Computed values

Task: estimate the r2SCAN+U result for MgFeSiO4 olivine.
Answer: largest site-resolved magnetic moment 3.46 μB, μ0M 0.00 T and energetic preference for ferromagnetism over the lowest-lying alternative ordering -13 meV per magnetic atom

Task: estimate the r2SCAN meta-GGA result for tetragonal Al8 Fe4 Y1 (space group I4/mmm, tetragonal).
Answer: largest site-resolved magnetic moment 2.01 μB, μ0M 0.43 T, magnitude of the spin polarization at the Fermi level 45 % and energetic preference for ferromagnetism over the lowest-lying alternative ordering 5 meV per magnetic atom

Task: estimate the r2SCAN+rVV10 result for tetragonal B2 Fe2 Ho1 (space group I4/mmm, tetragonal) (remark: 4f moments left out).
Answer: largest site-resolved magnetic moment 1.78 μB, μ0M 0.64 T, magnitude of the spin polarization at the Fermi level 27 % and energetic preference for ferromagnetism over the lowest-lying alternative ordering 6 meV per magnetic atom

Task: estimate the r2SCAN meta-GGA result for monoclinic Nd5 O12 Pd2 (space group C2/m, monoclinic) (remark: 4f moments left out).
Answer: largest site-resolved magnetic moment 0.13 μB

Task: estimate the r2SCAN meta-GGA result for SrAg3F6 (space group P21/c) (remark: the magnetic order is undecided).
Answer: largest site-resolved magnetic moment 0.54 μB, μ0M 0.00 T and energetic preference for ferromagnetism over the lowest-lying alternative ordering -1 meV per magnetic atom

Q: What does r2SCANh give for rhombohedral Mo2 O3 (space group R-3c, rhombohedral)?
A: The largest site-resolved magnetic moment is 0.95 μB and the μ0M is 0.00 T.

Task: estimate the r2SCAN meta-GGA result for TiVFe6 (space group P4/mmm).
Answer: largest site-resolved magnetic moment 2.71 μB, μ0M 1.27 T and magnitude of the spin polarization at the Fermi level 18 %

Task: estimate the r2SCAN meta-GGA result for spinel CdCr2S4 (space group Fd-3m).
Answer: largest site-resolved magnetic moment 2.81 μB, μ0M 0.51 T and energetic preference for ferromagnetism over the lowest-lying alternative ordering 13 meV per magnetic atom
In the lab, CdCr2S4 (Fd-3m) shows an ordered moment of 3 μB (normal cubic spinel, single crystal, for Cr, 2 K, SQUID magnetometry) and a saturation moment per atom of 0.86 μB (spinel).

Task: estimate the OFR2 result for Fe8Ga (space group I4/mmm).
Answer: largest site-resolved magnetic moment 2.36 μB, μ0M 2.03 T, magnitude of the spin polarization at the Fermi level 9 % and energetic preference for ferromagnetism over the lowest-lying alternative ordering 74 meV per magnetic atom

Q: What does r2SCAN+U give for monoclinic Ba2 Gd1 Mo1 O6 (space group C2/m, monoclinic)?
A: The largest site-resolved magnetic moment is 6.83 μB, the μ0M is 0.00 T and the energetic preference for ferromagnetism over the lowest-lying alternative ordering is -9 meV per magnetic atom.

Task: estimate the r2SCAN meta-GGA result for trigonal C2 Sc2 Zr1 (space group P-3m1, trigonal) (remark: the magnetic order is undecided).
Answer: largest site-resolved magnetic moment 0.05 μB, μ0M 0.06 T and magnitude of the spin polarization at the Fermi level 29 %

Task: estimate the r2SCAN meta-GGA result for tetragonal Ba4 O10 Sc3 (space group I4/mmm, tetragonal) (remark: the magnetic order is undecided).
Answer: largest site-resolved magnetic moment 0.34 μB, μ0M 0.13 T, magnitude of the spin polarization at the Fermi level 100 % and energetic preference for ferromagnetism over the lowest-lying alternative ordering 4 meV per magnetic atom

Task: estimate the r2SCAN meta-GGA result for tetragonal Cu1 Pd4 (space group I4/mmm, tetragonal) (remark: the magnetic order is undecided).
Answer: largest site-resolved magnetic moment 0.35 μB, μ0M 0.18 T, magnitude of the spin polarization at the Fermi level 63 % and energetic preference for ferromagnetism over the lowest-lying alternative ordering 1 meV per magnetic atom

Q: What does r2SCANh give for rhombohedral Mo1 O6 V3 (space group R3, rhombohedral)?
A: The largest site-resolved magnetic moment is 1.55 μB, the μ0M is 0.00 T and the energetic preference for ferromagnetism over the lowest-lying alternative ordering is -93 meV per magnetic atom.

Task: estimate the r2SCAN meta-GGA result for orthorhombic Bi2 Cs5 (space group Ibam, orthorhombic).
Answer: largest site-resolved magnetic moment 0.33 μB, μ0M 0.03 T, magnitude of the spin polarization at the Fermi level 99 % and energetic preference for ferromagnetism over the lowest-lying alternative ordering 6 meV per magnetic atom

Q: What does r2SCAN meta-GGA give for orthorhombic Al1 O1 Ti3 (space group Cmcm, orthorhombic) (remark: the magnetic order is undecided)?
A: The largest site-resolved magnetic moment is 0.27 μB, the μ0M is 0.00 T, the magnitude of the spin polarization at the Fermi level is 0.00 % and the energetic preference for ferromagnetism over the lowest-lying alternative ordering is -2 meV per magnetic atom.

Q: What does r2SCAN meta-GGA give for rhombohedral S2 Sc3 (space group R-3m, rhombohedral)?
A: The largest site-resolved magnetic moment is 0.24 μB, the μ0M is 0.10 T, the magnitude of the spin polarization at the Fermi level is 37 % and the energetic preference for ferromagnetism over the lowest-lying alternative ordering is 6 meV per magnetic atom.

Q: What does r2SCAN+U give for Ni11V6O26 (space group P-1) (remark: the magnetic order is undecided)?
A: The largest site-resolved magnetic moment is 1.69 μB, the μ0M is 0.05 T and the energetic preference for ferromagnetism over the lowest-lying alternative ordering is -11 meV per magnetic atom.

Task: estimate the r2SCAN meta-GGA result for cubic Al3 Co4 Fe1 (space group Im-3m, cubic).
Answer: largest site-resolved magnetic moment 2.85 μB, μ0M 0.65 T, magnitude of the spin polarization at the Fermi level 98 % and energetic preference for ferromagnetism over the lowest-lying alternative ordering 52 meV per magnetic atom

Q: What does r2SCAN+U give for monoclinic Cr1 Na2 O4 Rb1 (space group P2_1/m, monoclinic) (remark: the magnetic order is undecided)?
A: The largest site-resolved magnetic moment is 0.78 μB, the μ0M is 0.09 T and the energetic preference for ferromagnetism over the lowest-lying alternative ordering is 0.0 meV per magnetic atom.

Task: estimate the r2SCAN meta-GGA result for hexagonal Co7 W1 (space group P-6m2, hexagonal).
Answer: largest site-resolved magnetic moment 2.03 μB, μ0M 1.15 T, magnitude of the spin polarization at the Fermi level 50 % and energetic preference for ferromagnetism over the lowest-lying alternative ordering 64 meV per magnetic atom

Q: What does r2SCAN meta-GGA give for rhombohedral P1 Sr2 (space group R-3m, rhombohedral) (remark: the magnetic order is undecided)?
A: The largest site-resolved magnetic moment is 0.07 μB, the μ0M is 0.07 T and the magnitude of the spin polarization at the Fermi level is 30 %.

Task: estimate the r2SCAN meta-GGA result for hexagonal Ge2 Mn1 Ni3 (space group P6_3/mmc, hexagonal).
Answer: largest site-resolved magnetic moment 3.85 μB, μ0M 0.00 T, magnitude of the spin polarization at the Fermi level 0.00 % and energetic preference for ferromagnetism over the lowest-lying alternative ordering -16 meV per magnetic atom

Q: What does r2SCAN meta-GGA give for monoclinic O7 Si2 Ti2 (space group C2/m, monoclinic)?
A: The largest site-resolved magnetic moment is 0.69 μB, the μ0M is 0.00 T and the energetic preference for ferromagnetism over the lowest-lying alternative ordering is -3 meV per magnetic atom.